Simulation summary

[PBEsol] Mg4Sc4ZnNi in Cmmm: density of states within about 0.2 eV of the Fermi level = 0.811 states/eV per atom, shear modulus (Hill average) = 27.66 GPa, Young's modulus (Hill average) = 71.20 GPa, Poisson's ratio (Hill average) = 0.287, longitudinal speed of sound in a polycrystal = 5.312 km/s, transverse speed of sound in a polycrystal = 2.904 km/s
[vdW-DF] NiAl2 in Fm-3m: density of states within about 0.2 eV of the Fermi level = 0.456 states/eV per atom, mean Fermi velocity = 8.691 10⁵ m/s
[HSE06] Ti2NiB2 in Cmmm: density of states within about 0.2 eV of the Fermi level = 0.460 states/eV per atom
[vdW-DF-cx] GaB3N2Sb2 in Imm2: density of states within about 0.2 eV of the Fermi level = 0.203 states/eV per atom
[HSE06] BaAu4Sb in F-43m: density of states within about 0.2 eV of the Fermi level = 0.295 states/eV per atom
[r2SCAN] Ba2SrAu in P4/mmm: density of states within about 0.2 eV of the Fermi level = 1.007 states/eV per atom, mean Fermi velocity = 3.391 10⁵ m/s, Drude plasma energy (mean over directions) = 2.908 eV, Drude plasma energy (in the basal plane) = 2.899 eV, Drude plasma energy (along c) = 2.926 eV, resistivity times mean free path, ρλ (mean over directions) = 24.60 10⁻¹⁶ Ω m²
[HISS] MnPb in P213: density of states within about 0.2 eV of the Fermi level = 0.538 states/eV per atom, spin polarisation near the Fermi level = -31.15 %, largest spin moment on one atom = 4.626 μB
[TM] Cd5Cu in P4/mmm: density of states within about 0.2 eV of the Fermi level = 0.359 states/eV per atom
[PBEsol] Hf2Mn3Fe in R-3m: density of states within about 0.2 eV of the Fermi level = 0.942 states/eV per atom, spin polarisation near the Fermi level = 9.51 %, shear modulus (Hill average) = 75.66 GPa, Young's modulus (Hill average) = 202.4 GPa, elastic constant C11 = 293.6 GPa, elastic constant C12 = 166.0 GPa
[r2SCAN] MoTiSiGe3 in C2, under biaxial strain of -2.25% in the (010) plane, other dimensions fixed: density of states within about 0.2 eV of the Fermi level = 0.339 states/eV per atom, energy relative to the unstrained cell = 22.06 meV/atom, mean in-plane stress, positive in tension = -11.27 GPa
[HISS] Zr3C in Immm, lattice fixed to that of Ti3C: density of states within about 0.2 eV of the Fermi level = 0.713 states/eV per atom, mean Fermi velocity = 3.837 10⁵ m/s
[PBEsol] HgCu4 in I4/m: density of states within about 0.2 eV of the Fermi level = 0.286 states/eV per atom
[r2SCAN] HfAlC2 in P4/mmm: density of states within about 0.2 eV of the Fermi level = 0.585 states/eV per atom, mean Fermi velocity = 4.541 10⁵ m/s, Drude plasma energy (mean over directions) = 5.623 eV, Drude plasma energy (in the basal plane) = 4.991 eV, Drude plasma energy (along c) = 6.711 eV, resistivity times mean free path, ρλ (mean over directions) = 7.949 10⁻¹⁶ Ω m²
[WC] Cu3Au-type Mn3Ge, uniaxially strained by +1.2% along [001]: density of states within about 0.2 eV of the Fermi level = 1.167 states/eV per atom, mean Fermi velocity = 1.361 10⁵ m/s, spin polarisation near the Fermi level = -53.93 %, largest spin moment on one atom = 2.342 μB [measured: unstrained Mn3Ge (Pm-3m): ordered moment 0.87 μB (powder, for Mn, saturation magnetisation per Mn)]
[vdW-DF-cx] CaLaNi2Si4 in Amm2: density of states within about 0.2 eV of the Fermi level = 0.425 states/eV per atom
[LDA] B19 WIr in Pmma, +0.8% biaxial strain in the (001) plane: density of states within about 0.2 eV of the Fermi level = 0.600 states/eV per atom, mean Fermi velocity = 6.011 10⁵ m/s, energy relative to the unstrained cell = 4.168 meV/atom, mean in-plane stress, positive in tension = 5.961 GPa